Calculations on alpha-sodium cobalt oxide with PBE yield a calculated minimum direct band gap of 0.98 eV.
With r²SCAN+rVV10, we obtain for YCuZnAs2 (P3m1) an E$_f$ of -0.8 eV/atom.
Calculations on Tl3TmTeSe5 (Cm) with r²SCAN+rVV10 yield an E$_f$ of -0.8 eV/atom.
With r2SCAN, we obtain for CrEuO$_2$ (#123) a V/N of 13 Å3/atom.
Calculations on LuTlO$_2$ (#166) with r²SCAN+rVV10 yield a calculated minimum direct band gap of 1.61 eV.
With r2SCAN, we obtain for CuBaF$_4$ (#148) a maximum local magnetic moment of 0.76 μB, a net magnetization of 0.12 T and an energy of the lowest non-ferromagnetic order relative to the ferromagnetic state of 13 meV per magnetic atom.
With r2SCAN, we obtain for InRhLa (#189) (nonmagnetic calculation) a V/N of 23 Å3/atom.
With r²SCAN+D3, we obtain for fcc strontium (nonmagnetic calculation) a calculated density of 2.62 g/cc and a DOS at E$_F$ of 1.51 per eV per atom. Experiment gives Sr (Fm-3m) a density of 2.54 g/cm³ (at STP).
Calculations on Li2WO4 (I-4) with r2SCAN yield a V/N of 13 Å3/atom. Experimentally, Li2WO4 (C2/c) has a volume of 10.36 Å³/atom (diffraction).
Calculations on CoSO$_4$F (#15) with r²SCAN+U yield a transport spin polarization for the optimal current direction of 0.0 %, a largest altermagnetic splitting between spin-up and spin-down bands of 0.00 eV, a mean altermagnetic spin-splitting energy ⟨ΔE⟩ of 0.000 eV and an E(lowest non-altermagnetic order) − E(lowest altermagnetic order) of -9.3 meV per magnetic atom.
With HSE06, we obtain for AgKSe (#129) a calculated minimum direct band gap of 1.39 eV.
Calculations on Tl$_2$CsF$_3$ (#164) with HSE06 yield a V/N of 24 Å3/atom.